With PBE, we obtain for GaAlSb2 (space group F-43m) an energy difference ΔE with respect to the P-4m2 ordered configuration of -0.564 meV/atom.

Calculations on NbYO<sub>4</sub> (space group P2<sub>1</sub>, monoclinic) with TPSS yield an electron effective mass m* of 1.48 m₀.

Calculations on B2NP (space group Pmm2) with PBE+D3(BJ) yield an atomic volume of 12 Å³ per atom.

With PBE, we obtain for NbTiO<sub>4</sub> (space group I-4m2, tetragonal) (ε<sub>biax</sub> = +3.6% in the (001) plane) a net magnetization of 0.1 μB/atom.

Calculations on CdMgC<sub>12</sub> (space group P6/mmm, hexagonal) with PBEsol yield an atomic volume of 12 Å³ per atom.

With PBE, we obtain for MnOTe (space group Imm2) (-2% biaxial strain in the (001) plane) an electronic DOS in a window of about ±0.4 eV centered on the Fermi energy of 0.377 states/eV per atom and a maximum atom-resolved spin moment of 3.127 Bohr magnetons.

Calculations on TiZrBa<sub>2</sub>O<sub>6</sub> (space group P4mm, tetragonal) with WC (remark: doubtful: it includes the strain energy of another functional's geometry) yield a total energy with respect to the P4/mmm structure of 6.32 meV/atom.

When unstrained Se (P3221) is measured, the smallest direct gap is 1.95 eV (at an unstated temperature). Calculations on trigonal Se (space group P3<sub>2</sub>21, trigonal) (ε<sub>biax</sub> = +2.4% in the (11-20) plane) with r2SCAN+rVV10 yield a theoretical smallest valence-to-conduction band gap at the same k-point of 0.897 eV.

Calculations on GaInFeO<sub>4</sub> (space group R3m, rhombohedral) with PBE (remark: not the ground state) yield a formation enthalpy of -1.4 eV/atom.

As measured, PtNa2H4 (I4/mmm) has a = 5.27, c = 6.8 Å (diffraction). With PBEsol, we obtain for PtNa<sub>2</sub>H<sub>4</sub> (space group I4/mmm, tetragonal) a density ρ of 4.547 g/cm^3, an average nearest-neighbor distance ⟨d<sub>NN</sub>⟩ of 1.888 Å, a unit-cell parameter a of 5.190 Å, a c-axis length of 6.646 Å and a ⟨d⟩ from the Na site to its 8 NNs of 2.482 Å.

With HSE06, we obtain for SnGeSi<sub>2</sub>O<sub>8</sub> (space group Immm, orthorhombic) a theoretical band-gap energy of 4.4 eV.

Calculations on Pt<sub>3</sub>Pd<sub>3</sub>FeMn (space group P2/m, monoclinic) with PBEsol yield a ⟨d⟩ from the Pt site to its 12 NNs of 2.723 Å.

Calculations on Ta2CoCuSn2 (space group P3m1) (on the lattice of Hf2CoCuSn2) with PBE (remark: doubtful) yield an electronic DOS in a window of about ±0.2 eV centered on the Fermi energy of 0.481 states/eV per atom.

Calculations on LiBS<sub>2</sub> (space group R3m, rhombohedral) (pressurized to 8 GPa) with PBE yield an electron effective mass m* of 0.44 m₀.

With PET-OMat-S (machine-learned potential), we obtain for NaLaPt10 (space group P6/mmm) (remark: without LO-TO splitting) a top zone-centre optical mode of 232 1/cm.

With Tersoff (force field), we obtain for Ge<sub>3</sub>Si<sub>5</sub> (space group Cm, monoclinic) (uniaxial strain ε = +1% along [100]) a strain energy of 1.071 meV/atom and an axial stress under uniaxial loading (tensile positive) of 1.609 GPa.

With MACE-MPA-0 (machine-learned potential), we obtain for Al<sub>3</sub>Ge<sub>2</sub> (space group P4/mbm, tetragonal) an elastic stiffness constant C<sub>11</sub> of 35.31 GPa, an elastic stiffness constant C<sub>12</sub> of 84.69 GPa, an elastic stiffness constant C<sub>13</sub> of 53.56 GPa, an elastic stiffness constant C<sub>33</sub> of 85.96 GPa and an elastic stiffness constant C<sub>44</sub> of 17.16 GPa.

With revPBE+D3(BJ), we obtain for TlRbO (space group P4/nmm, tetragonal) (remark: doubtful: it relaxed to a cell whose proportions differ from the given one's by over 8%) a lowest zone-center optical phonon frequency (negative if imaginary) of 20.23 1/cm.

With r2SCAN, we obtain for Cu<sub>7</sub>TlO<sub>4</sub> (space group C2/m, monoclinic) an atomic volume of 14 Å³ per atom.

With PBE, we obtain for NbVO<sub>4</sub> (space group Cmmm, orthorhombic) (uniaxial strain ε = +2% along [010]) an electronic DOS in a window of about ±0.2 eV centered on the Fermi energy of 0.525 states/eV per atom, a near-E<sub>F</sub> spin polarization of 82.13 %, a maximum atom-resolved spin moment of 1.596 Bohr magnetons, a strain energy of 3.947 meV/atom and an axial stress under uniaxial loading (tensile positive) of 5.938 GPa.

With PET-OMat-S (machine-learned potential), we obtain for potarite (HgPd) (space group P4/mmm, tetragonal) (ε<sub>biax</sub> = +1.5% in the (001) plane) (remark: without LO-TO splitting) a top zone-centre optical mode of 145 1/cm.

With rVV10, we obtain for Ti2Si4C5 (space group R-3m) a density ρ of 3.672 g/cm^3, an average nearest-neighbor distance ⟨d<sub>NN</sub>⟩ of 1.959 Å, a unit-cell parameter a of 3.065 Å, a c-axis length of 44.71 Å and a ⟨d⟩ from the Ti site to its 3 NNs of 2.121 Å.

Calculations on PbCdMnFe (space group P4mm, tetragonal) (pressurized to 6 GPa) with WC yield a net magnetization of 1.4 μB/atom.

With SevenNet-0 (machine-learned potential), we obtain for AlAuAsBr (space group R3m, rhombohedral) a formation enthalpy of -0.4 eV/atom.

Calculations on BiLiO<sub>3</sub> (space group R3c, rhombohedral) with MACE-MPA-0 (machine-learned potential) yield an elastic stiffness constant C<sub>44</sub> of 53.46 GPa, a VRH Poisson's ratio of 0.241, an isotropic aggregate V<sub>P</sub> of 4.513 km/s, a transverse wave speed c<sub>T</sub> in a polycrystalline solid of 2.636 km/s and a Debye temperature Θ<sub>D</sub> from the average sound velocity of 379.1 K.

With r2SCAN, we obtain for Pb<sub>6</sub>S<sub>3</sub>SeTe<sub>2</sub> (space group C2/m, monoclinic) an atomic volume of 30 Å³ per atom.

With PBE, we obtain for MnLaSbO (space group P4/nmm, tetragonal) (remark: not the ground state) an atomic volume of 21 Å³ per atom.

Calculations on Ir<sub>5</sub>B<sub>4</sub> (space group P6<sub>3</sub>/mmc, hexagonal) with PET-OMat-S (machine-learned potential) yield an atomic volume of 11 Å³ per atom.

With rSCAN, we obtain for WMoReSe<sub>9</sub> (space group P3m1, trigonal) (remark: doubtful) an electronic DOS in a window of about ±0.4 eV centered on the Fermi energy of 0.627 states/eV per atom.

With PBEsol, we obtain for Ga<sub>2</sub>Ru (space group Fddd, orthorhombic) a bulk elastic modulus of 181 GPa.

With PBEsol, we obtain for Cd<sub>3</sub>Mg<sub>2</sub>O<sub>5</sub> (space group Imm2, orthorhombic) a formation enthalpy of -1.7 eV/atom.

With optB88-vdW, we obtain for NbTa<sub>4</sub>C<sub>5</sub> (space group I4/mmm, tetragonal) an electronic DOS in a window of about ±0.2 eV centered on the Fermi energy of 0.331 states/eV per atom.